Computed values

DFT-PBE gives trigonal Al<sub>2</sub>AsSb (space group P3m1) (remark: doubtful: the gap is so narrow that the bands may be inverted) a direction-averaged hole mass m<sub>h</sub> (harmonic mean) of 0.201 m_e.
DFT-PBE predicts that a sheet of Sb2SeTe2 (+1.2% biaxial strain in its plane) has a direction-averaged hole mass m<sub>h</sub> (harmonic mean) of 0.453 m_e, a ΔE vs. the undeformed cell of 2.193 meV/atom and a mean in-plane stress (σ<sub>xx</sub> + σ<sub>yy</sub>)/2 (negative in compression) of 0.922 N/m.
DFT-PBEsol gives monoclinic Al<sub>6</sub>PAs<sub>5</sub> (space group Cm) a direction-averaged hole mass m<sub>h</sub> (harmonic mean) of 0.251 m_e, a G<sub>Hill</sub> of 40.59 GPa, a Young's modulus (Voigt–Reuss–Hill average) of 103.1 GPa, a Poisson's ratio (Voigt–Reuss–Hill average) of 0.270 and a Vickers hardness (empirical model) of 6.129 GPa.
DFT-r2SCAN gives ScAl3O6 (space group Cm) (on the lattice of ScGa3O6) a direction-averaged hole mass m<sub>h</sub> (harmonic mean) of 1.392 m_e.
DFT-PBE predicts that monoclinic hafnium zirconium sulfide HfZr<sub>3</sub>S<sub>8</sub> (space group Pm) (remark: doubtful) has a direction-averaged hole mass m<sub>h</sub> (harmonic mean) of 0.576 m_e.
DFT-PBE predicts that Ruddlesden–Popper Sr<sub>3</sub>Ti<sub>2</sub>O<sub>7</sub> (+2% biaxial strain in the (001) plane, other dimensions held) has a direction-averaged hole mass m<sub>h</sub> (harmonic mean) of 1.483 m_e, a ΔE vs. the undeformed cell of 9.936 meV/atom and a mean in-plane normal stress in the tension-positive convention of 5.858 GPa.
DFT-r2SCAN predicts that tetragonal AlSiGeNbO<sub>8</sub> (space group I-4m2) has a direction-averaged hole mass m<sub>h</sub> (harmonic mean) of 2.333 m_e.
DFT (LDA) gives a sheet of BiSb3Te6 (remark: doubtful) a direction-averaged hole mass m<sub>h</sub> (harmonic mean) of 0.472 m_e.
DFT (LDA) predicts that orthorhombic GeS (remark: doubtful) has a direction-averaged hole mass m<sub>h</sub> (harmonic mean) of 0.494 m_e. Experiment gives it a hole mass of 1.59 m_e (orthorhombic layered, along b, 77 K, ARPES).
DFT-PBE gives rhombohedral CdMgC<sub>2</sub>S<sub>6</sub> (space group R-3) (+1% biaxial strain in the (0001) plane) a direction-averaged hole mass m<sub>h</sub> (harmonic mean) of 1.167 m_e, a ΔE vs. the undeformed cell of 1.154 meV/atom and a mean in-plane normal stress in the tension-positive convention of 0.967 GPa.
LAK gives GaAlO3 (space group Cm) a direction-averaged hole mass m<sub>h</sub> (harmonic mean) of 3.617 m_e.
DFT-PBE gives orthorhombic strontium zirconium titanium oxide Sr<sub>2</sub>ZrTiO<sub>6</sub> (space group Amm2) (remark: doubtful) a direction-averaged hole mass m<sub>h</sub> (harmonic mean) of 1.376 m_e.
DFT (LDA) predicts that hexagonal rubidium silver telluride Rb<sub>5</sub>AgTe<sub>3</sub> (space group P-62m) (at 4 GPa) has a direction-averaged hole mass m<sub>h</sub> (harmonic mean) of 0.785 m_e.
PW91 predicts that rhombohedral lead iron tin oxide PbFe<sub>2</sub>SnO<sub>6</sub> (space group R3) has a direction-averaged hole mass m<sub>h</sub> (harmonic mean) of 1.690 m_e and a maximum local spin moment of 3.778 μ_B.
revPBE predicts that rhombohedral yttrium zinc oxide Y<sub>2</sub>ZnO<sub>4</sub> (space group R3m) has a direction-averaged hole mass m<sub>h</sub> (harmonic mean) of 2.617 m_e.
vdW-DF-cx predicts that rhombohedral CaCNP (space group R3m) has a direction-averaged hole mass m<sub>h</sub> (harmonic mean) of 0.439 m_e.
DFT-PBEsol predicts that orthorhombic silver magnesium gallium selenide AgMg<sub>2</sub>GaSe<sub>4</sub> (space group Pmn2<sub>1</sub>) (+3.6% biaxial strain in the (010) plane) has a direction-averaged hole mass m<sub>h</sub> (harmonic mean) of 0.389 m_e, a ΔE vs. the undeformed cell of 14.55 meV/atom and a mean in-plane normal stress in the tension-positive convention of 2.598 GPa.
DFT-PBE predicts that ordered PbS₀.₂Se₀.₂Te₀.₆ (space group I4mm) has a direction-averaged hole mass m<sub>h</sub> (harmonic mean) of 0.160 m_e.
DFT-PBEsol predicts that rhombohedral Ga<sub>5</sub>AlP<sub>2</sub>As<sub>4</sub> (space group R3) (at 2 GPa) has a direction-averaged hole mass m<sub>h</sub> (harmonic mean) of 0.199 m_e.
DFT-PBEsol predicts that monoclinic scandium gallium indium nitride ScGa<sub>2</sub>In<sub>3</sub>N<sub>6</sub> (space group C2/m) (+2% uniaxial strain along [001]) has a direction-averaged hole mass m<sub>h</sub> (harmonic mean) of 0.609 m_e, a ΔE vs. the undeformed cell of 3.936 meV/atom and a uniaxial stress σ (positive in tension) of 5.608 GPa.
GLLB-SC gives monoclinic Hf<sub>3</sub>SiO<sub>8</sub> (space group P2/m) (at 10 GPa) a direction-averaged hole mass m<sub>h</sub> (harmonic mean) of 2.230 m_e.
DFT-PBEsol predicts that rhombohedral aluminum gallium nitride Al<sub>4</sub>GaN<sub>5</sub> (space group R3m) (+1.6% biaxial strain in the (0001) plane) has a direction-averaged hole mass m<sub>h</sub> (harmonic mean) of 0.699 m_e, a ΔE vs. the undeformed cell of 7.791 meV/atom and a mean in-plane normal stress in the tension-positive convention of 7.271 GPa.
DFT-r2SCAN gives monoclinic gallium aluminum phosphide GaAl<sub>6</sub>P<sub>7</sub> (space group Cm) (-3% biaxial strain in the (010) plane, other dimensions held) a direction-averaged hole mass m<sub>h</sub> (harmonic mean) of 0.379 m_e, a ΔE vs. the undeformed cell of 26.94 meV/atom and a mean in-plane normal stress in the tension-positive convention of -7.405 GPa.
PBE+D3 gives rhombohedral lanthanum aluminum oxide LaAl<sub>3</sub>O<sub>6</sub> (space group R3) (remark: doubtful) a direction-averaged hole mass m<sub>h</sub> (harmonic mean) of 1.918 m_e.
DFT-PBE gives tetragonal NaTaSO<sub>2</sub> (space group P4/mmm) (remark: doubtful) a direction-averaged hole mass m<sub>h</sub> (harmonic mean) of 0.502 m_e.
DFT (LDA) predicts that orthorhombic hafnium zirconium oxide HfZrO<sub>4</sub> (space group Pmmn) (+0.5% uniaxial strain along [100]) (remark: doubtful) has a direction-averaged hole mass m<sub>h</sub> (harmonic mean) of 1.162 m_e.
PBE+D3 gives Zn2Ge2AsP3 (space group C2) (at 6 GPa) a direction-averaged hole mass m<sub>h</sub> (harmonic mean) of 0.198 m_e.
DFT-PBEsol gives rhombohedral lead zirconium hafnium oxide Pb<sub>2</sub>ZrHfO<sub>6</sub> (space group R3m) a direction-averaged hole mass m<sub>h</sub> (harmonic mean) of 0.832 m_e.
DFT-r2SCAN gives tetragonal yttrium aluminum nitride YAlN<sub>2</sub> (space group P-4m2) a direction-averaged hole mass m<sub>h</sub> (harmonic mean) of 1.156 m_e.
DFT-PBEsol gives orthorhombic Zn<sub>4</sub>S<sub>2</sub>SeTe (space group Pmm2) (-2% biaxial strain in the (010) plane) (remark: doubtful) a direction-averaged hole mass m<sub>h</sub> (harmonic mean) of 0.276 m_e.
DFT-PBE gives Sc2InGa2N5 (space group R-3m) (on the lattice of Sc2InAl2N5) (remark: doubtful) a direction-averaged hole mass m<sub>h</sub> (harmonic mean) of 0.463 m_e.
DFT-PBE gives orthorhombic scandium indium nitride ScInN<sub>2</sub> (space group Pmm2) (+1.5% biaxial strain in the (001) plane) (remark: doubtful) a direction-averaged hole mass m<sub>h</sub> (harmonic mean) of 0.582 m_e.